DFT results

- monoclinic CsK(ClO4)2 (P21/m): r2SCAN mean atomic volume 17.5 Å³ per atom
- monoclinic V12O29 (Pm): r²SCAN+U mean atomic volume 12.9 Å³ per atom
- trigonal GaGeO3 (P-31m): HSE06 mean atomic volume 12.4 Å³ per atom
- rhombohedral Hf3O (R-3c): r2SCAN mean atomic volume 17.1 Å³ per atom
- orthorhombic La6ZnSi2 (Immm): r2SCAN mean atomic volume 30.4 Å³ per atom
- cubic ordered Mg0.25Hg0.75S (P-43m): r2SCAN mean atomic volume 25.1 Å³ per atom
- tetragonal ordered InSb0.5As0.5 (P-4m2): HSEsol mean atomic volume 30.7 Å³ per atom
- W4Co2C (Fd-3m): r2SCAN mean atomic volume 12.7 Å³ per atom
- trigonal YZr3Al8 (P3m1): r2SCAN mean atomic volume 18.2 Å³ per atom
- tetragonal YIr2Ga2 (P4/nmm): r2SCAN mean atomic volume 17.9 Å³ per atom
- cubic ordered InAs0.875P0.125 (F-43m): r²SCAN+rVV10 mean atomic volume 27.8 Å³ per atom
- tetragonal Zr3Te (I-4): r2SCAN mean atomic volume 23.0 Å³ per atom
- tetragonal CsNa2AsO4 (I-42m): r²SCAN+rVV10 mean atomic volume 16.4 Å³ per atom
- rhombohedral Zn3In2S6 (R3): r²SCAN+rVV10 mean atomic volume 22.0 Å³ per atom; vs measured: Zn3In2S6 (P3m1): volume = 22.29 Å³/atom (diffraction)
- cubic TiPtZn2 (Fm-3m): r2SCAN mean atomic volume 14.3 Å³ per atom
- RuNbO4 (I41md): r2SCAN mean atomic volume 11.2 Å³ per atom